First-principles data

Mo3VSe4Te4 (space group Pm, monoclinic), -4.5% [010] uniaxial strain by r²SCAN+rVV10 => average volume per atom 22.8 A^3/atom
Ti3O (space group R32, rhombohedral), pressure: 8 GPa by GFN1-xTB (tight binding) => average volume per atom 13.4 A^3/atom [measured: Ti3O (P-31c) at ambient pressure: volume = 13.72 Å³/atom (diffraction)]
InAl4N2P3 (space group R3m, rhombohedral) by SevenNet-0+D3(BJ) (machine-learned potential) => average volume per atom 17.0 A^3/atom
β-SnS, -1% (010) biaxial strain by DFT (r2SCAN) => average volume per atom 24.3 A^3/atom [measured: unstrained SnS (Pnma): volume = 24.54 Å³/atom (diffraction)]